DFT results

DFT (PBEsol) run on rhombohedral Au₂CaSi (R3̄m), with the lattice vectors of CaCu₂Si finished: resistivity–mean free path product in the basal plane = 7.170 10⁻¹⁶ Ω m², c-axis resistivity–mean free path product = 30.75 10⁻¹⁶ Ω m²
DFT (PBEsol) run on orthorhombic Cl₃Cs₂Tl (Immm), (001) in-plane biaxial strain of -0.75% (remark: without LO-TO splitting) finished: highest Γ-point phonon frequency = 132 cm⁻¹
optB88-vdW run on anatase hafnia (I4₁/amd), 12 GPa (remark: without LO-TO splitting) finished: highest Γ-point phonon frequency = 709 cm⁻¹ [lab value: HfO2 (P21/c) at ambient pressure: highest zone-centre phonon 773 cm⁻¹ (Raman scattering)]
MVS run on tetragonal Cd₂Mg₂Se₅Zn (I4̄m2) finished: directionally averaged hole effective mass (harmonic mean) = 0.525 mₑ
HISS run on tetragonal AgNb₂ (I4/mcm), with the lattice vectors of Nb₂Pd finished: calculated band-gap energy = 0.00 eV
DFT (PBEsol) run on cubic AuCdSn (F4̄3m) (remark: without LO-TO splitting) finished: highest Γ-point phonon frequency = 125 cm⁻¹
DFT (PBEsol) run on tetragonal BaNO₂Ta (P4mm) finished: lowest optical-branch frequency at the BZ center (negative for an imaginary mode) = 127.1 cm⁻¹
HSE06 hybrid DFT run on rhombohedral SbScSnTe₄ (R3m), +2% strain along [0001], no Poisson relaxation finished: calculated min. direct gap = 0.757 eV
MS-B86bl run on trigonal Cu₃O (P3̄1m) (remark: doubtful: it includes the strain energy of another functional's geometry) finished: formation enthalpy = -0.11 eV/atom
HSEsol run on tetragonal Au₂Si₂Y (I4/mmm), with the lattice vectors of YFe₂Si₂ finished: DOS near EF (about ±0.2 eV) = 0.168 states/eV per atom
r2SCAN meta-GGA run on orthorhombic AlRu₂Sc₂ (Immm) (remark: without LO-TO splitting) finished: highest Γ-point phonon frequency = 365 cm⁻¹
HSE06 hybrid DFT run on rhombohedral Au₂InSb (R3̄m), +2.4% strain along [11̄00], no Poisson relaxation finished: lowest optical-branch frequency at the BZ center (negative for an imaginary mode) = 68.26 cm⁻¹
r2SCAN meta-GGA run on cubic AsCu₃S₄ (P4̄3m) finished: average volume per atom = 18.2 A^3/atom [lab value: AsCu3S4 (Pmn21): volume 18.46 Å³/atom (diffraction)]
DFT-LDA run on rhombohedral AlGaSe₃ (R32) (remark: doubtful: the gap is so narrow that the bands may be crossed or inverted) finished: calculated band-gap energy = 0.09 eV
r2SCAN meta-GGA run on hexagonal Al₃PtSi₂Zr₃ (P6̄2m) finished: average volume per atom = 17.0 A^3/atom
HSE06 hybrid DFT run on tetragonal Pb₄S₂SeTe (I4̄m2), 1 GPa finished: calculated min. direct gap = 0.477 eV